SevenNet-0 (machine-learned potential) gives N2NbV [Pmm2, #25] a shear modulus (Hill average) of 106.4 GPa, a Young's modulus (Hill average) of 285.9 GPa, a Poisson's ratio (Hill average) of 0.344, a longitudinal speed of sound in a polycrystal of 7.974 km/s, a transverse speed of sound in a polycrystal of 3.890 km/s and an elastic Debye temperature of 600.9 K.
r²SCAN predicts that L12 Co3V has a lattice constant a of 3.477 Å, a density of 8.996 g/cm³, a mean distance to the nearest neighbour of 2.459 Å, a shortest distance from Co to its first shell of neighbours of 2.459 Å and a longest distance from Co to its first shell of neighbours of 2.459 Å. As measured, it has a = 3.562 Å (polycrystal, X-ray diffraction).
r²SCAN+D3(BJ) gives α-F2Kr (P = 4 GPa) an electron effective mass of 0.93 electron masses.
r²SCAN gives BaBiLi [P63/mmc, #194] an electron effective mass of 0.35 electron masses.
TM predicts that Ni2Cu [P2/m] has a magnetic moment of 0.32 μB per atom.
rVV10 predicts that BrCrI2 [Amm2, #38] (remark: not the ground state; doubtful) has a hole mass (harmonic mean over directions) of 2.076 m_e.
PBEsol predicts that As4Ca4CsK2Rb [I4mm, #107] has a volume of 33.9 Å³ per atom.
SevenNet-0+D3(BJ) (machine-learned potential) predicts that Ca2Cl3Cs2FH2 [Cmme, #67] has a bulk modulus of 30 GPa.
SCAN+rVV10 predicts that CeOPPt [P4/nmm, #129] (P = 4 GPa) has a density of states within about 0.2 eV of the Fermi level of 0.941 states/eV per atom.
HSE06 gives Ba2FeO6Ru [Fm-3m, #225] (+1.5% axial strain in the [111] direction) a computed band gap of 1.36 eV.
vdW-DF3-opt1 gives Al2As3B2N [Amm2, #38] a density of states within about 0.2 eV of the Fermi level of 0.140 states/eV per atom.
HSE06 gives Ag3PSe4 [Pmn21] a computed smallest direct gap of 1.538 eV.